DFT results

With hybrid DFT (HSE06), we obtain for WVTe4 (R3m) a highest spin moment of any atom of 1.487 μB. Calculations on Mn2CoAl (F-43m) with WC yield a highest spin moment of any atom of 3.335 μB. Calculations on CrRu2Si (R-3m) with hybrid DFT (HSE06) yield a highest spin moment of any atom of 2.515 μB. With rev-vdW-DF2+U, we obtain for CuMn2As2O8 (P-1) a highest spin moment of any atom of 4.613 μB. With PBEsol+SOC, we obtain for HfVSi2O7 (C2) (pressurized to 3 GPa) a highest spin moment of any atom of 2.574 μB and a maximum absolute site-resolved orbital moment m_orb of 0.048 μB. Calculations on NiSnF6 (R-3) (uniaxially strained by -3% along [0001]) with DFT-PBEsol yield a highest spin moment of any atom of 1.688 μB, an energy difference ΔE with respect to the unstrained lattice of 2.056 meV atom⁻¹ and a tension-positive uniaxial stress of -1.610 GPa. With PBEsol+SOC, we obtain for CaCoS2O8 (C2/m) a highest spin moment of any atom of 2.623 μB and a maximum absolute site-resolved orbital moment m_orb of 0.133 μB. With optB88-vdW, we obtain for RbFeIrAs2 (I-4m2) a highest spin moment of any atom of 0.401 μB. Calculations on GdScO3 (Pnma) (-1% uniaxial strain along [001]) with DFT (r2SCAN) yield a highest spin moment of any atom of 6.915 μB, an energy difference ΔE with respect to the unstrained lattice of 0.874 meV atom⁻¹ and a tension-positive uniaxial stress of -2.216 GPa. Calculations on CoGa2Se4 (I-42m) with DFT (r2SCAN) yield a highest spin moment of any atom of 2.384 μB. With hybrid DFT (HSE06), we obtain for MnS2 (R-3m) a highest spin moment of any atom of 3.385 μB. Measurements on MnS2 (pyrite, Pa-3) find an ordered moment of 5 μB (for Mn). With DFT (r2SCAN), we obtain for LiLu2RuO6 (P2_1/c) ([010] axis strained by -2.4%, remaining dimensions unchanged) a highest spin moment of any atom of 1.748 μB, an energy difference ΔE with respect to the unstrained lattice of 5.592 meV atom⁻¹ and a tension-positive uniaxial stress of -6.948 GPa. Calculations on NiWO4 (P2/c) (+1.5% biaxial strain in the (010) plane) with DFT (r2SCAN) (remark: not the ground state) yield a highest spin moment of any atom of 1.685 μB, an energy difference ΔE with respect to the unstrained lattice of 4.285 meV atom⁻¹ and a mean in-plane stress σ∥ (positive = tensile) of 4.255 GPa. Experimentally, NiWO4 (P2/c) has an ordered moment of 2.25 μB (for Ni, by neutron diffraction, on a single crystal). With DFT-PBEsol, we obtain for VGaFe2 (P4/mmm) (keeping the VGaRu2 lattice) a highest spin moment of any atom of 0.000 μB. With PBEsol+U, we obtain for SrCu3O4 (Cmmm) (uniaxially strained by -0.5% along [010]) (remark: doubtful) a highest spin moment of any atom of 0.585 μB. Calculations on MgVO3 (Cmcm) (+1.6% biaxial strain in the (100) plane) with DFT-PBEsol yield a highest spin moment of any atom of 0.760 μB, an energy difference ΔE with respect to the unstrained lattice of 5.697 meV atom⁻¹ and a mean in-plane stress σ∥ (positive = tensile) of 4.037 GPa. With DFT (r2SCAN), we obtain for Na2MnSnSTe3 (Cm) a highest spin moment of any atom of 4.354 μB. With PBEsol+U, we obtain for Fr2MnI2Cl4 (I4/mmm) a highest spin moment of any atom of 3.779 μB. With hybrid DFT (HSE06), we obtain for Pb2NiN2 (Fmmm) a highest spin moment of any atom of 1.327 μB. With DFT (r2SCAN), we obtain for Sr2CoZnO2Se2 (P3m1) ([11-20] axis strained by -1.5%, remaining dimensions unchanged) (remark: not the ground state) a highest spin moment of any atom of 2.331 μB, an energy difference ΔE with respect to the unstrained lattice of 1.685 meV atom⁻¹ and a tension-positive uniaxial stress of -1.784 GPa. Calculations on CrSbF6 (R-3) (shear strain of +4.5% between the [1-100] and [0001] directions) with OFR2 yield a highest spin moment of any atom of 2.816 μB. Calculations on AgMn2GaTe4 (I-42m) (keeping the AgMn2InTe4 lattice) with DFT-PBEsol yield a highest spin moment of any atom of 4.175 μB. With optPBE-vdW, we obtain for Na2Rh (Fm-3m) a highest spin moment of any atom of 0.770 μB. Calculations on Cd2MnI5Cl (Cm) (+3% uniaxial strain along [100], other dimensions held) with hybrid DFT (HSE06) yield a highest spin moment of any atom of 4.599 μB. With hybrid DFT (HSE06), we obtain for Sr2MnO4 (I4/mmm) ((100) biaxial strain, ε = +1.2%) (remark: not the ground state) a highest spin moment of any atom of 2.663 μB, an energy difference ΔE with respect to the unstrained lattice of 3.216 meV atom⁻¹ and a mean in-plane stress σ∥ (positive = tensile) of 3.295 GPa. Measurements on unstrained Sr2MnO4 (K2NiF4 type, I4/mmm) find an ordered moment of 2.42 μB (for Mn, along c, neutron diffraction). With SOGGA, we obtain for Sc2NbVO7 (Cm) a highest spin moment of any atom of 1.520 μB. Calculations on AgScMnCl6 (P312) (keeping the KScMnCl6 lattice) with DFT-PBEsol yield a highest spin moment of any atom of 4.465 μB. With optB88-vdW, we obtain for LaRuBiO6 (P312) a highest spin moment of any atom of 1.419 μB. With DFT (LDA), we obtain for K2VMnF6 (Fm-3m) a highest spin moment of any atom of 4.773 μB. With hybrid DFT (HSE06), we obtain for Sr2RuAlO6 (Fm-3m) ((001) biaxial strain, ε = +1%) (remark: not the ground state) a highest spin moment of any atom of 1.780 μB, an energy difference ΔE with respect to the unstrained lattice of 2.338 meV atom⁻¹ and a mean in-plane stress σ∥ (positive = tensile) of 3.242 GPa. With hybrid DFT (HSE06), we obtain for FeGa2Te4 (P-42m) (-1.2% uniaxial strain along [001]) (remark: not the ground state) a highest spin moment of any atom of 3.607 μB, an energy difference ΔE with respect to the unstrained lattice of 0.530 meV atom⁻¹ and a tension-positive uniaxial stress of -0.435 GPa. With r2SCAN0, we obtain for OsHCl6 (C2/m) (pressurized to 2 GPa) a highest spin moment of any atom of 2.109 μB.